compound & space group & case & functional & remark & result & measured \\
\hline
Hf$_{2}$SnSb$_{3}$ (hafnium tin antimonide) & P$\bar{4}$m2 & +1.5% (100) biaxial strain & N12 & - & density of electronic states g(E) within roughly 0.2 eV on either side of the Fermi level 0.347 states/eV per atom; strain energy per atom 5.056 meV atom⁻¹; mean in-plane normal stress in the tension-positive convention 2.436 GPa & - \\
BeZn$_{3}$S$_{4}$ (beryllium zinc sulfide) & P$\bar{4}$m2 & - & r²SCAN+D4 & without LO-TO splitting & highest-frequency Γ mode without LO–TO splitting 570 cm⁻¹ & - \\
Al$_{2}$B$_{3}$N$_{4}$Sb & Imm2 & - & r2SCAN & - & volume per atom 10.7 Å3/atom & - \\
Mg-Cu-Pd compound Mg$_{6}$Cu$_{2}$Pd & P$\bar{3}$m1 & - & r2SCAN & - & mass density 4.022 g/cc; average nearest-neighbor distance ⟨d$_{NN}$⟩ 2.690 Å; length of lattice vector a 4.608 Å; length of lattice vector c 8.516 Å; average nearest-neighbor distance at the 14-coordinate Cu site 3.004 Å & - \\
ordered Ta$_{2.5}$Nb$_{0.5}$Si$_{2}$ & P4/m & - & PBEsol & - & bulk modulus B 220 GPa & - \\
Ta-Nb compound Ta$_{2}$Nb$_{7}$ & C2/m & -2% (100) biaxial strain & optB88-vdW & - & density of electronic states g(E) within roughly 0.2 eV on either side of the Fermi level 1.461 states/eV per atom & - \\
Hf$_{2}$SnS$_{4}$Se$_{2}$ & Cm & - & HSE06+D3(BJ) & - & theoretical bandgap 1.41 eV & - \\
InGaB$_{2}$Sb$_{4}$ & Amm2 & - & r²SCAN+SOC & - & E$_{form}$ 0.27 eV atom⁻¹ & - \\
rutile SnO$_{2}$ & - & [001], [110] shear strain component = +3.6% & HISS & - & theoretical bandgap 4.37 eV & unstrained SnO2 (tetragonal, P42/mnm): band gap 3.6 eV \\
AgAlTe2 & I-42d & - & HSE06 & - & volume per atom 30.8 Å3/atom & volume 29.31 Å³/atom (diffraction) \\
SrIrGe2 & R-3m & - & PBEsol & - & bulk modulus B 85 GPa & - \\
Cs$_{3}$SeO$_{4}$F & P$\bar{4}$3m & - & HSE06 & - & volume per atom 25.1 Å3/atom & - \\
TeSeO$_{6}$ & R$\bar{3}$ & uniaxial [0001] strain of +2.4% & HSE06 & - & theoretical E$_{g}$^dir 2.428 eV & - \\
zincblende AlP & F$\bar{4}$3m & - & r²SCAN+D3(BJ)-ATM & without LO-TO splitting & highest-frequency Γ mode without LO–TO splitting 444 cm⁻¹ & zone-centre TO phonon 54.6 meV (300 K) \\
ScNaTe2 & P-421m & - & PET-OMAD-S (machine-learned potential) & - & volume per atom 28.0 Å3/atom & - \\
MgSnN$_{2}$ (magnesium tin nitride) & Cm & - & vdW-DF2 & without LO-TO splitting & highest-frequency Γ mode without LO–TO splitting 592 cm⁻¹ & - \\
Ag$_{2}$Ga$_{2}$GeO$_{6}$ & C2/m & 9 GPa & PBEsol & - & volume per atom 11.6 Å3/atom & - \\
Ga$_{2}$Al$_{2}$PAs$_{3}$ & Amm2 & - & r2SCAN & without LO-TO splitting & highest-frequency Γ mode without LO–TO splitting 412 cm⁻¹ & - \\
CdAs2 & I4122 & +1.6% uniaxial strain along [001] & r²SCAN50 & - & theoretical bandgap 2.97 eV & unstrained CdAs2 (I4122): band gap 1.0 eV (298 K) \\
Ti-Mo compound Ti$_{3}$Mo$_{5}$ & Cmmm & - & EAM (force field) & - & G$_{VRH}$ 93.35 GPa; Young's modulus E in the Hill approximation 241.2 GPa; ν (Hill average) 0.292; speed of sound (longitudinal, polycrystalline) 6.303 km s⁻¹; polycrystalline transverse sound velocity 3.418 km s⁻¹; θ$_{D}$^el 448.8 K & - \\
ordered InSb$_{0.5}$P$_{0.5}$ & P$\bar{4}$m2 & - & r2SCAN & without LO-TO splitting & highest-frequency Γ mode without LO–TO splitting 279 cm⁻¹ & - \\
Mn-Ni-Cu compound Mn$_{2}$Ni$_{3}$Cu & P4/mmm & - & PBEsol & - & density of electronic states g(E) within roughly 0.4 eV on either side of the Fermi level 0.983 states/eV per atom; G$_{VRH}$ 96.38 GPa; Young's modulus E in the Hill approximation 246.8 GPa; largest normal-mode wavenumber at the simulation cell's Brillouin-zone center 291.6 cm⁻¹; maximum local spin moment 2.679 Bohr magnetons; ν (Hill average) 0.280 & - \\
BeCd$_{3}$Te$_{3}$Se & R3m & - & WC & doubtful: it includes the strain energy of another functional's geometry & E$_{mix}$ (ref. BeCd$_{3}$Se$_{4}$ and BeCd$_{3}$Te$_{4}$, both P$\bar{4}$3m) 13.73 meV atom⁻¹ & - \\
MgGa$_{2}$Te$_{4}$ (magnesium gallium telluride) & P$\bar{4}$2m & - & HSE06 & - & theoretical E$_{g}$^dir 1.475 eV & - \\